We ran PET-OMAD-S (machine-learned potential) on Y3In3AlGaN8 in Cm (+1.2% uniaxial strain along [001]) and found that its atomic volume is 12 Å³/atom. Measurements on RhSn (P213) find a volume of 16.92 Å³/atom (diffraction). We ran DFT (PBE) on RhSn in P63/mmc, #194 and found that its atomic volume is 20 Å³/atom. When CrCuO2 (R-3m) at ambient pressure is measured, the volume is 10.91 Å³/atom (diffraction). When CrCuO2 in R-3m, #166 (pressurized to 10 GPa) is calculated with PET-OMat-S (machine-learned potential), the atomic volume is 11 Å³/atom. We ran DFT (PBEsol) on ZrTiSiGe in Pm (+0.8% uniaxial strain along [010]) and found that its atomic volume is 17 Å³/atom.